{"formula": "PdCoO₂ delafossite", "xc": "PET-MAD-S 1.6 (machine-learned potential)", "remark": "without LO-TO splitting", "maximum zone-center phonon frequency (no LO-TO splitting) [cm⁻¹]": 700, "experimental value": "highest zone-centre phonon = 730 cm⁻¹ (delafossite, single crystal)"}
{"formula": "ZnTaN₂", "sg": "I4₁/amd", "xc": "r2SCAN", "theoretical bandgap [eV]": 0.00}
{"formula": "NiAuSn₂", "sg": "P3̄m1", "xc": "PBEsol", "cell volume per atom [A^3/atom]": 19.2}
{"formula": "TiV₂MoO₆", "sg": "R3", "xc": "r2SCAN", "remark": "doubtful", "formation enthalpy [eV per atom]": -2.60}
{"formula": "ordered LiCl₀.₅Br₀.₅", "sg": "P4̄m2", "case": "at 2 GPa", "xc": "BLYP+D3", "cell volume per atom [A^3/atom]": 20.5}
{"formula": "In₃AlAs₃Sb", "sg": "R3m", "xc": "PET-MAD-S 1.6 (machine-learned potential)", "remark": "without LO-TO splitting", "maximum zone-center phonon frequency (no LO-TO splitting) [cm⁻¹]": 324}
{"formula": "Pt₃Ag₂Cu", "sg": "P3̄m1", "case": "+2% uniaxial strain along [11-20], other dimensions held", "xc": "EAM (force field)", "lowest ω_opt(Γ) (< 0 if imaginary) [cm⁻¹]": 29.91}
{"formula": "Pd₉AgAu₂", "sg": "P3̄m1", "xc": "r2SCAN", "cell volume per atom [A^3/atom]": 15.5}
{"formula": "Cd₂Hg₂ZnSe₅", "sg": "Imm2", "xc": "LDA", "theoretical bandgap [eV]": 0.00}
{"formula": "LiZn₂GaS₄", "sg": "I4̄2m", "xc": "SevenNet-l3i5 (machine-learned potential)", "isotropic shear modulus μ (Hill approximation) [GPa]": 24.90, "Hill-averaged Young's modulus [GPa]": 65.08, "elastic stiffness coefficient c11 [GPa]": 76.09, "elastic stiffness coefficient c12 [GPa]": 44.34, "elastic stiffness coefficient c13 [GPa]": 47.09, "elastic stiffness coefficient c33 [GPa]": 76.91}
{"formula": "LaHgO₆I", "sg": "P312", "xc": "r2SCAN", "remark": "without LO-TO splitting", "maximum zone-center phonon frequency (no LO-TO splitting) [cm⁻¹]": 709}
{"formula": "Ca₄AsSeSCl", "sg": "I4̄m2", "case": "+1% uniaxial strain along [100], other dimensions held", "xc": "r2SCAN", "lowest ω_opt(Γ) (< 0 if imaginary) [cm⁻¹]": 93.90, "⟨ε∞⟩": 5.227, "mean long-wavelength refractive index": 2.286}
{"formula": "VW₃", "sg": "Fm3̄m", "xc": "SOGGA", "DOS near EF (about ±0.2 eV) [states/eV per atom]": 0.408, "mean Fermi velocity ⟨vF⟩ [10⁵ m/s]": 7.078}
{"formula": "HgZn₂SSe₂", "sg": "P3m1", "xc": "Stillinger-Weber (force field)", "bulk modulus K [GPa]": 68}
{"formula": "Mo2GeSi3", "sg": "P4mm", "xc": "LDA", "formation enthalpy [eV per atom]": -0.48}
{"formula": "Bi₄P₂Se₃S", "sg": "Cm", "xc": "r2SCAN", "formation enthalpy [eV per atom]": -0.24}
{"formula": "Nb₂TaMo₃", "sg": "P2/m", "xc": "PBEsol", "bulk modulus K [GPa]": 236}
{"formula": "K2HfCl2I4", "sg": "C2/m", "case": "-1.2% uniaxial strain along [001]", "xc": "GW (G0W0 from r2SCAN)", "theoretical bandgap [eV]": 4.30}
{"formula": "Ag₂InBS₄", "sg": "I4̄", "case": "+3% biaxial strain in the (001) plane", "xc": "r2SCAN+D3(BJ)", "theoretical min. direct gap [eV]": 1.753}
{"formula": "In4AlSb4As", "sg": "Imm2", "xc": "SevenNet-l3i5 (machine-learned potential)", "bulk modulus K [GPa]": 41}
{"formula": "MgTl2S4", "sg": "R-3m", "xc": "r2SCAN", "theoretical bandgap [eV]": 0.72}
{"formula": "CsGeSbI₆", "sg": "P312", "xc": "TPSSh", "theoretical min. direct gap [eV]": 3.089}
{"formula": "Sr3Ca3Pt3Ag2Au", "sg": "C2", "case": "+2.4% biaxial strain in the (100) plane", "xc": "r2SCAN+SOC", "DOS near EF (about ±0.4 eV) [states/eV per atom]": 0.403, "energy difference ΔE with respect to the unstrained lattice [meV per atom]": 8.672, "half-trace of the in-plane stress tensor (compression negative) [GPa]": 2.093}
{"formula": "δ-Pd₂Al₃", "case": "at 3 GPa", "xc": "TM", "cell volume per atom [A^3/atom]": 15.4}
{"formula": "K₆Cu₂IBr₃", "sg": "C2", "xc": "r2SCAN", "formation enthalpy [eV per atom]": -1.11}
{"formula": "PtNi₂Ga", "sg": "P4/mmm", "xc": "LDA", "theoretical bandgap [eV]": 0.00}
{"formula": "Ruddlesden-Popper dibarium stannate", "sg": "I4/mmm", "case": "+1% uniaxial strain along [001]", "xc": "rigid-ion Morse (force field)", "energy difference ΔE with respect to the unstrained lattice [meV per atom]": 0.787, "applied uniaxial stress (σ > 0 for tension) [GPa]": 1.507}
{"formula": "NbIrSn", "sg": "F4̄3m", "case": "-1.6% biaxial strain in the (001) plane", "xc": "LDA", "theoretical bandgap [eV]": 0.52}
{"formula": "La₂PdSn₃", "sg": "Cm", "xc": "r2SCAN", "remark": "doubtful", "dimensionless electron–phonon coupling λel-ph": 0.564, "electron mean free path at 300 K [nm]": 2.312}
{"formula": "fcc calcium metal", "sg": "Fm3̄m", "xc": "PET-OMAD-S (machine-learned potential)", "cell volume per atom [A^3/atom]": 40.5, "experimental value": "volume = 43.63 Å³/atom (299 K, diffraction)"}
{"formula": "V₃Ta₅", "sg": "P4/mmm", "xc": "PET-OMat-S (machine-learned potential)", "remark": "without LO-TO splitting", "maximum zone-center phonon frequency (no LO-TO splitting) [cm⁻¹]": 215}
{"formula": "nine-layer rhombohedral barium ruthenium trioxide", "case": "+5.4% shear strain between [1-100] and [11-20]", "xc": "r2SCAN", "theoretical bandgap [eV]": 0.00}